First-principles data

LDA predicts that HfTa in Pm-3m (-2.25% biaxial strain in the (001) plane, other dimensions held) (remark: without LO-TO splitting) has a highest zone-center phonon of 162 cm⁻¹.

r2SCAN+D3(BJ) predicts that C2H2N6O4 in P2_1/c (at a pressure of 1.5 GPa) (remark: without LO-TO splitting) has a highest zone-center phonon of 3204 cm⁻¹.

MACE-MPA-0+D3(BJ) (machine-learned potential) predicts that I1 Sb1 Se1 in P6_3mc (remark: without LO-TO splitting) has a highest zone-center phonon of 210 cm⁻¹. When I1 Sb1 Se1 (Pnma) is measured, the highest zone-centre phonon is 206 cm⁻¹ (film, Raman scattering).

r²SCAN gives Cr1 Ga1 Ni2 in P4/mmm (remark: without LO-TO splitting) a highest zone-center phonon of 288 cm⁻¹.

SevenNet-l3i5 (machine-learned potential) gives Ga4 In1 P4 Sb1 in Cm (remark: without LO-TO splitting) a highest zone-center phonon of 330 cm⁻¹.

PET-OMAD-S (machine-learned potential) gives Zn3Lu4Ga in P4/mmm (remark: without LO-TO splitting) a highest zone-center phonon of 150 cm⁻¹.

MACE-MPA-0 (machine-learned potential) predicts that C1 Mo1 N1 Ti3 in Amm2 (remark: without LO-TO splitting) has a highest zone-center phonon of 600 cm⁻¹.

PBEsol gives Mg3Pd4Hg2 in P-3m1 (remark: without LO-TO splitting) a highest zone-center phonon of 278 cm⁻¹.

PBEsol predicts that Ni3Mo2Al in P4/mmm (remark: without LO-TO splitting) has a highest zone-center phonon of 333 cm⁻¹.

PET-OMat-S (machine-learned potential) predicts that As4 Fe2 Mo1 V1 in Pm (remark: without LO-TO splitting) has a highest zone-center phonon of 311 cm⁻¹.

PBEsol+D3 predicts that F3 K1 Pb1 in Pm-3m (remark: without LO-TO splitting) has a highest zone-center phonon of 270 cm⁻¹.

MACE-MPA-0 (machine-learned potential) predicts that Co1 In1 Ru1 Zr1 in F-43m (remark: without LO-TO splitting) has a highest zone-center phonon of 197 cm⁻¹.